First-principles data

DFT-PBEsol run on ordered AlAs0.25Sb0.75 (P-4m2) finished: elastic tensor component C13 = 43.44 GPa, elastic tensor component C33 = 84.38 GPa, elastic tensor component C44 = 38.82 GPa, Poisson's ratio (Hill) = 0.274, H_V (empirical estimate) = 4.627 GPa, v_L (polycrystal) = 4.889 km s⁻¹
DFT-r2SCAN run on Cd2SnSSe2 (I4mm) finished: ρ = 6.258 g cm⁻³, mean distance to the closest neighbouring atom = 2.734 Å, unit-cell parameter a = 4.082 Å, c-axis lattice parameter = 16.99 Å, average nearest-neighbor distance at the 6-coordinate Cd site = 2.858 Å
DFT-r2SCAN run on rock-salt tantalum monocarbide, pressure: 4 GPa finished: average DOS within approximately ±0.2 eV of the Fermi level = 0.299 states/eV per atom, mean Fermi speed = 10.09 10⁵ m/s, intraband plasma frequency ω_p (isotropic average) = 8.501 eV, direction-averaged resistivity scaling figure of merit (ρ_0λ) = 6.952 10⁻¹⁶ Ω m² [lab value: TaC (Fm-3m) at ambient pressure: plasma energy 7.9 eV (fit to optical phase data)]
DFT-PBEsol run on ScInAlN3 (P3m1), +3% axial strain in the [0001] direction finished: VRH shear modulus G = 116.6 GPa, Young's modulus (Voigt–Reuss–Hill average) = 291.6 GPa, elastic tensor component C11 = 392.9 GPa, elastic tensor component C12 = 129.1 GPa, elastic tensor component C13 = 71.40 GPa
optB86b-vdW run on Ge2Si (I41/amd), biaxially strained by +1% in the (001) plane finished: strain-induced change in total energy = 1.815 meV/atom, mean in-plane stress σ_∥ (positive = tensile) = 1.273 GPa
DFT-PBEsol run on ordered Ga0.5Al0.5N (P3m1), under biaxial strain of +2% in the (11-20) plane, other dimensions fixed finished: mean distance to the closest neighbouring atom = 1.935 Å, shortest bond length from Ga to its first coordination sphere = 1.957 Å, longest Ga–neighbour distance in the first coordination sphere = 1.994 Å
PET-OMAD-S (machine-learned potential) run on CuPt (P-6m2) (remark: without LO-TO splitting) finished: highest optical phonon frequency at Γ = 234 1/cm
DFT-r2SCAN run on wurtzite AlN (P63mc), -0.75% biaxial strain in the (0001) plane finished: electron effective mass m* = 0.30 m₀
DFT-PBEsol run on ordered AlAs0.5P0.5 (P-4m2), superlattice with a 1 + 1 repeat finished: ρ = 3.058 g cm⁻³, mean distance to the closest neighbouring atom = 2.402 Å, unit-cell parameter a = 3.945 Å, c-axis lattice parameter = 5.578 Å, mean separation ⟨d⟩ between phosphorus and its 4 closest neighbors = 2.388 Å, mean separation ⟨d⟩ between arsenic and its 4 closest neighbors = 2.444 Å
DFT-PBEsol run on BN (F-43m), +1% biaxial strain in the (001) plane finished: bulk modulus B_0 = 364 GPa [lab value: BN (F-43m): bulk modulus 377 GPa (synchrotron powder diffraction in a diamond anvil cell to 66 GPa)]
EAM (force field) run on D022 tantalum trialuminide finished: cell volume per atom = 16.8 Å^3/atom [lab value: volume 15.75 Å³/atom (293 K, diffraction)]
PET-MAD-S 1.6 (machine-learned potential) run on SrAl2Ge2 (P-3m1) finished: cell volume per atom = 23.2 Å^3/atom